Computed values

1. In7 Pd16 Zr6 [Fm3̄m, cubic]: r2SCAN density 9.67 g/cm³, energy above competing phases 136 meV/atom, cohesive energy 4.63 eV/atom, states at Fermi level 0.56 per eV per atom
2. GaAl3Te4 [P3m1]: HSE06 calculated band gap 1.3 eV
3. Nb7 O40 Pt1 Ta7 W1 [Cm, monoclinic], (001) slab: r2SCAN (remark: may be polar) surface energy 0.9 J/m²
4. Co23 Os1 Pt8 [Amm2, orthorhombic]: r2SCAN formation energy -0.1 eV per atom
5. Al4 C5 Zr2 [R3̄m, rhombohedral]: r2SCAN shear modulus 138 GPa, Young's modulus 334 GPa
6. Ba3La4O9 [R3], Ca on La's site: derived from HSE06, and from the study of a defect (r²SCAN, against HSE06's band edges) distance of the dopant's acceptor level from the nearer band edge 0.73 eV
7. Ca3 Ge4 Ru4 [I4̄3m, cubic]: r2SCAN mean energy of a set of vacancies 1.91 eV
8. Ga1 Na1 S5 Zn3 [P2₁3, cubic]: HSE06 calculated least direct gap 3.33 eV
9. Co2 Sc1 Zn1 [Fm3̄m, cubic]: r2SCAN net magnetic moment 0.0 μB per atom
10. Be4ZrN4 [P2/c]: HSE06 with spin-orbit coupling where it matters, at 300 K density-of-states mass of the holes in HSE06 1.74 mₑ
11. As3 B4 S4 [P3̄, trigonal]: diffusion Monte Carlo on cohesion (with LDA's fixed nodes, against r²SCAN+rVV10) correction by diffusion Monte Carlo to the cohesive energy -0.20 eV per atom
12. AgMg2GaS4 [I-42m]: HSE06 calculated band gap 3.3 eV
13. D022 HfAl3 [I4/mmm]: r2SCAN net magnetic moment 0.0 μB per atom
14. half-Heusler ZrIrSb: HSE06 calculated band gap 2.1 eV [experiment: optical gap = 1.9 eV (diffuse reflectance)]
15. Ga40 Ho21 Sb2 [P1̄, triclinic]: HSE06 formation energy -0.7 eV per atom
16. Ba4O(O2)3 [P4mm], element: Cu: the filling of voids (r²SCAN) Cu atoms taken up per formula unit 2
17. Fe5 Mn1 Si4 [R3̄m, rhombohedral]: r2SCAN volume 10 Å³ per atom
18. B2 K1 Ta8 Te8 [Cm, monoclinic]: r2SCAN density 8.19 g/cm³, energy above competing phases -2 meV/atom, cohesive energy 5.61 eV/atom, states at Fermi level 0.42 per eV per atom
19. Ca1 Pt2 Sr3 [C2/m, monoclinic]: r2SCAN formation energy -0.7 eV per atom
20. B3 Ba1 Na1 O6 [C222₁, orthorhombic]: PBEsol formation energy -2.5 eV per atom
21. Al1 B2 Fe2 [P2/m, monoclinic]: r2SCAN formation energy -0.3 eV per atom
22. Al2 Ge2 Sr1 Te3 Y2 [R3m, rhombohedral], (0001) slab: r2SCAN surface energy 0.0 J/m²
23. Cs2 Li4 Na1 Sb1 Te2 [I4/mmm, tetragonal], (001) slab: HSE06, as a correction to r²SCAN+rVV10 ionisation energy by HSE06 1.48 eV, electron affinity by HSE06 at the most stable face -0.49 eV
24. B1 Ir3 Y1 [Cm, monoclinic], (110) slab: RPBE adsorption energy of H by RPBE -1.07 eV, adsorption energy of NH2 by RPBE -1.09 eV, adsorption energy of H less that of NH2 by RPBE 0.02 eV
25. Ni4Ga3Te [R3m]: r2SCAN formation energy -0.2 eV per atom
26. Cs3SiB11H2 [C2/m]: r²SCAN+rVV10 net magnetic moment 0.0 μB per atom
27. Hg3Zn3Se4S2 [C2]: r²SCAN+rVV10 shear modulus 21 GPa, Young's modulus 55 GPa
28. Fe2 Mn6 V7 [I4/mmm, tetragonal], (001) slab: r2SCAN surface energy 2.8 J/m²
29. TlSe-type thallium indium disulfide: r²SCAN+rVV10 shear modulus 16 GPa, Young's modulus 43 GPa
30. Zr3MoSi4O16 [Pmm2]: HSE06 calculated band gap 2.0 eV
31. tetragonal barium peroxide [I4/mmm, tetragonal], neutral O-site vacancy: r²SCAN+rVV10 change of the net moment by a vacancy 0.00 μB
32. Ba1 Cu1 Ge1 [P2₁3, cubic], (110) slab: r²SCAN+rVV10 surface energy 0.8 J/m²